1. hcp Ag (P6<sub>3</sub>/mmc): WC+SOC density of states N(E) averaged over approximately E<sub>F</sub> ± 0.2 eV 0.289 states/eV per atom, Fermi-surface average of v<sub>F</sub> 12.96 10⁵ m/s
2. antiperovskite Ti<sub>3</sub>AlN, +3% uniaxial strain along [110], other dimensions held: HSE calculated E<sub>g</sub> 0.0 eV
3. GeHf<sub>3</sub>O<sub>8</sub> (Pmmm): GGA-PBEsol volume 12 Å3/atom
4. rutile-type SiO<sub>2</sub>: WC volume 8 Å3/atom [experiment: volume 7.75 Å³/atom (diffraction)]
5. In4Ga2P3Sb3 (Cm), -1.6% biaxial strain in the (001) plane: DFT-LDA strain energy 4.349 meV per atom, direction-averaged in-plane stress σ<sub>ip</sub> (positive for tension) -1.627 GPa
6. Ga<sub>3</sub>BAs<sub>4</sub> (P-43m): GW (G0W0 from PBE) calculated E<sub>g</sub> 0.9 eV
7. EuTe (Fm-3m): r2SCAN+rVV10 Fermi-surface average of v<sub>F</sub> 1.514 10⁵ m/s, G<sub>H</sub> 24.81 GPa, Hill Young's modulus E<sub>H</sub> 61.38 GPa, elastic stiffness c11 105.2 GPa, elastic stiffness c12 5.79 GPa, elastic stiffness c44 14.95 GPa [experiment: C11 93.6 GPa (single crystal, 77.6 K, ultrasonic velocities), C12 6.7 GPa (77.6 K), C44 16.3 GPa (single crystal, 77.6 K, ultrasonic velocities)]
8. HgZnSSe (P3m1): GGA-PBEsol (remark: without LO-TO splitting) ω<sub>max</sub>(Γ) 311 cm-1